Mg2CuPAs (P3m1) was studied in PET-OMAD-S (machine-learned potential), where its elastic stiffness coefficient c44 equals 22.85 GPa.
CoNiSi4 (R-3m) (-0.8% uniaxial strain along [0001]) was studied in vdW-DF-cx, where its density of electronic states g(E) within roughly 0.4 eV on either side of the Fermi level equals 0.216 states/eV per atom.
BaHfGe2Cl (Cc) (ε = +2.4% along [100], all other strain components zero) was studied in r2SCAN, where its density of electronic states g(E) within roughly 0.2 eV on either side of the Fermi level equals 0.318 states/eV per atom, its E_strain equals 2.721 meV atom⁻¹ and its uniaxial tensile stress (negative in compression) equals 1.517 GPa.
In2GaAlN4 (Cm) was studied in PBEsol, where its calculated bandgap energy equals 0.84 eV.
Within CHGNet 0.3.0 (machine-learned potential), Sr2TiMnO6 (P4/mmm) (remark: not the ground state) is found to have a lowest Γ-point phonon frequency excluding acoustic modes (imaginary reported as negative) of -58.44 cm⁻¹.
Within PBEsol, HfSnN2F2 (P-4m2) (remark: without LO-TO splitting) is found to have a maximum zone-center phonon frequency (no LO-TO splitting) of 604 cm⁻¹.
Zn2AsI (P-6m2) (at 0.5 gigapascals) was studied in PBEsol, where its average volume per atom equals 21.5 Å³/atom.
Within PBE, NiCrO3 (R3) (on the lattice of FeCrO3) is found to have a magnetization M of 0.01 μB/atom.
Within r2SCAN+rVV10, rock-salt PbSe (Fm-3m) is found to have a K_0 of 56 GPa. When it is measured, the bulk modulus is 48.5 GPa.
Within MACE-MPA-0 (machine-learned potential), ScGe2SbTe5 (P3m1) (remark: doubtful: it includes the strain energy of another functional's geometry) is found to have an E_f of -0.42 eV atom⁻¹.
Within PW91, NbTi3Si3Ge (Pm) is found to have a density of electronic states g(E) within roughly 0.2 eV on either side of the Fermi level of 0.584 states/eV per atom.
Within optB86b-vdW, AgCuTa2O6 (R32) (+1% [0001] uniaxial strain) (remark: doubtful: it includes the strain energy of another functional's geometry) is found to have an E_strain of 0.486 meV atom⁻¹.
1T-PtSe2 (biaxial ε_∥ = +0.8%, (0001) plane) was studied in PBE+D3(BJ), where its cell parameter a equals 3.802 Å, its c lattice constant equals 4.767 Å, its mass per unit volume equals 9.824 g/cm^3, its ⟨d_NN⟩ equals 2.533 Å, its shortest Pt–X distance (X in the first shell) equals 2.533 Å and its maximum first-shell bond length around platinum equals 2.533 Å. In experiments on unstrained PtSe2 (1T, P-3m1), a = 3.728, c = 5.081 Å. In experiments on unstrained PtSe2 (P-3m1), the density is 9.53 g/cm³.
CoPd (P-6m2) was studied in r2SCAN, where its density of electronic states g(E) within roughly 0.2 eV on either side of the Fermi level equals 0.869 states/eV per atom, its Fermi-surface average of v_F equals 3.804 10⁵ m/s, its spin polarisation near the Fermi level equals -71.57 % and its largest on-site spin moment equals 2.134 μB. Measurements on CoPd (alloy, Fm-3m) find an ordered moment of 2 μB (for Co, neutron diffuse scattering).
Within HSEsol, Sn5Ge3Si4 (P3m1) (-1.5% [1-100] uniaxial strain) (remark: doubtful: it includes the strain energy of another functional's geometry) is found to have an E_strain of 1.556 meV atom⁻¹.
Within rigid-ion Morse (force field), MgCo7O8 (P3m1) (+0.75% [0001] uniaxial strain) (remark: not the ground state) is found to have an E_strain of 0.149 meV atom⁻¹ and a uniaxial tensile stress (negative in compression) of 0.539 GPa.